First-principles data

SrCaCu4O6 in #25 | PBEsol+DMFT | computed bandgap 1.49 eV
NiHgC6N6 in #225 | DFT-HSE06 | computed bandgap 4.55 eV
P2S3 in P21/c | PBE0 | computed lowest direct bandgap 3.946 eV
HgSbAs in #160 | HSE06+D3(BJ) | density of states within about 0.2 eV of the Fermi energy 0.172 states/eV per atom | ⟨vF⟩ 7.125 10⁵ m/s
anticotunnite Mg2Si, external pressure of 4 GPa | DFT-HSE06 | density of states within about 0.4 eV of the Fermi energy 0.122 states/eV per atom
WGe4C5 in R3m | GFN1-xTB (tight binding) | density of states within about 0.2 eV of the Fermi energy 0.090 states/eV per atom
Zr3Se2Te4 in #164 | r²SCAN+D3(BJ) | density of states within about 0.2 eV of the Fermi energy 0.242 states/eV per atom | G_Hill 20.51 GPa | VRH Young's modulus 49.68 GPa | C11 82.33 GPa | C12 15.96 GPa | C13 10.45 GPa
K3SiH7 in #127 | SevenNet-l3i5 (machine-learned potential) | softest optical mode frequency at q = 0 (negative if unstable) -60.13 cm⁻¹
CsTiS2 in #160 | PBEsol+SOC | computed bandgap 0.00 eV
Zr3TiBi4 in #156 | SevenNet-l3i5 (machine-learned potential) | softest optical mode frequency at q = 0 (negative if unstable) 59.45 cm⁻¹
TiMo5Ge2 in #115, external pressure of 12 GPa | DFT-r2SCAN | volume 14.4 A^3/atom
CuO in #186 | RPA@r²SCAN | enthalpy of formation -0.48 eV atom⁻¹; vs experiment: CuO (C2/c): formation enthalpy = -155 kJ/mol (298 K, rounded value given as exercise data)
C6H16O14 in P-1, at 4 GPa | rVV10 | me* 0.67 mₑ
TiS2 in #12 | DFT-PBEsol | volume 21.3 A^3/atom; vs experiment: TiS2 (P-3m1): volume = 18.96 Å³/atom (diffraction)
cubic CaSiO3 perovskite, (001) in-plane biaxial strain of -0.75% | HSE06+BSE | 589 nm refractive index with excitonic contributions included 1.944; vs experiment: unstrained CaSiO3 (β, wollastonite, P-1): refractive index = 1.61
SrZn3Ga in #107, (110) in-plane biaxial strain of +0.75% | DFT-r2SCAN | lattice strain Δd/d0 of the (110) planes -0.664 %